Computed values

We ran r²SCAN on BaTa2V2O11 in R-3m (remark: has imaginary modes; without LO-TO splitting) and found that its highest phonon wavenumber at q = 0 (without LO–TO splitting) is 1050 1/cm.
We ran r²SCAN on BaAgB3S6 in Cc, No. 9 (remark: without LO-TO splitting) and found that its highest phonon wavenumber at q = 0 (without LO–TO splitting) is 940 1/cm.
We ran r2SCAN+U on angelellite (Fe4O3(AsO4)2) (remark: without LO-TO splitting) and found that its highest phonon wavenumber at q = 0 (without LO–TO splitting) is 866 1/cm.
When RbIn(SeO3)2 in Pnma, No. 62 is calculated with r²SCAN (remark: without LO-TO splitting), the highest phonon wavenumber at q = 0 (without LO–TO splitting) is 846 1/cm.
We ran r2SCAN+rVV10 on SrAu2GeS4 in I222, No. 23 (remark: without LO-TO splitting) and found that its highest phonon wavenumber at q = 0 (without LO–TO splitting) is 376 1/cm.
When Y3Ga5TiO14 in P321 is calculated with r²SCAN (remark: has imaginary modes; without LO-TO splitting), the highest phonon wavenumber at q = 0 (without LO–TO splitting) is 763 1/cm.
We ran r²SCAN on BaZn(SeO4)2 in R-3, No. 148 (remark: without LO-TO splitting) and found that its highest phonon wavenumber at q = 0 (without LO–TO splitting) is 888 1/cm.
We ran r2SCAN+rVV10 on HfSbS4 in C2/m (remark: has imaginary modes; without LO-TO splitting) and found that its highest phonon wavenumber at q = 0 (without LO–TO splitting) is 333 1/cm.
We ran r2SCAN+rVV10 on Sn4SeS3 in Pm (remark: without LO-TO splitting) and found that its highest phonon wavenumber at q = 0 (without LO–TO splitting) is 280 1/cm.
We ran r²SCAN on BaTiN2 in P4/nmm, No. 129 (remark: without LO-TO splitting) and found that its highest phonon wavenumber at q = 0 (without LO–TO splitting) is 798 1/cm.
We ran r²SCAN on Ba2CaWO6 in I4/m (remark: without LO-TO splitting) and found that its highest phonon wavenumber at q = 0 (without LO–TO splitting) is 829 1/cm. Experiment gives it a highest zone-centre phonon of 834 cm⁻¹ (powder, Raman).
We ran r2SCAN+rVV10 on Ba4BiPO in I4mm (remark: without LO-TO splitting) and found that its highest phonon wavenumber at q = 0 (without LO–TO splitting) is 280 1/cm.
When Bi3AsS6 in Cmc21 is calculated with r2SCAN+rVV10 (remark: without LO-TO splitting), the highest phonon wavenumber at q = 0 (without LO–TO splitting) is 350 1/cm.
We ran r²SCAN on Ga8BiAs7 in F-43m (remark: without LO-TO splitting) and found that its highest phonon wavenumber at q = 0 (without LO–TO splitting) is 256 1/cm.
When La2CoMnO6 (lanthanum cobalt manganite) in R-3, No. 148 is calculated with PBEsol+U (remark: without LO-TO splitting), the highest phonon wavenumber at q = 0 (without LO–TO splitting) is 582 1/cm. Experiment gives La2CoMnO6 (P21/c) a highest zone-centre phonon of 646 cm⁻¹ (polycrystal, 300 K, Raman).
When Bi2CuSbO6 in P2_1/c, No. 14 is calculated with r²SCAN (remark: without LO-TO splitting), the highest phonon wavenumber at q = 0 (without LO–TO splitting) is 639 1/cm.
We ran r2SCAN+rVV10 on Hg3TeS2 in Cc, No. 9 (remark: without LO-TO splitting) and found that its highest phonon wavenumber at q = 0 (without LO–TO splitting) is 271 1/cm.
We ran r2SCAN+U on stillwellite (CeSiBO5) in P3_1, No. 144 (remark: without LO-TO splitting) and found that its highest phonon wavenumber at q = 0 (without LO–TO splitting) is 1142 1/cm.
We ran r²SCAN on SrPdRuO6 in P312, No. 149 (remark: has imaginary modes; without LO-TO splitting) and found that its highest phonon wavenumber at q = 0 (without LO–TO splitting) is 682 1/cm.
When ScZn12 in I4/mmm is calculated with r²SCAN (remark: without LO-TO splitting), the highest phonon wavenumber at q = 0 (without LO–TO splitting) is 276 1/cm.
When Sr2MgPtO6 in R-3, No. 148 is calculated with r²SCAN (remark: without LO-TO splitting), the highest phonon wavenumber at q = 0 (without LO–TO splitting) is 738 1/cm.
When BaSrSnSe4 in Ama2, No. 40 is calculated with r2SCAN+rVV10 (remark: has imaginary modes; without LO-TO splitting), the highest phonon wavenumber at q = 0 (without LO–TO splitting) is 247 1/cm.
We ran r2SCAN+rVV10 on Sr3Ga2As4 in C2/c, No. 15 (remark: without LO-TO splitting) and found that its highest phonon wavenumber at q = 0 (without LO–TO splitting) is 243 1/cm.
We ran r²SCAN on Li2CuO2 in Immm (remark: without LO-TO splitting) and found that its highest phonon wavenumber at q = 0 (without LO–TO splitting) is 631 1/cm.